DFT results

Within r2SCAN+D3, W2Na2O7 [Cmce] is found to have an average volume per atom of 14 Å3/atom. Experimentally, it has a volume of 14.36 Å³/atom (diffraction).

FeBaF4 [Cmc21] was studied in HSE06+D3 (remark: in its own antiferromagnetic order), where its total magnetic moment per atom equals 0.0 μB per atom.

Fe2B2O5 [P-1] was studied in r2SCAN0, where its spin moment of iron equals 3.46 μ_B.

AlNb4C3 MAX phase was studied in AM05, where its incompressibility equals 231 GPa.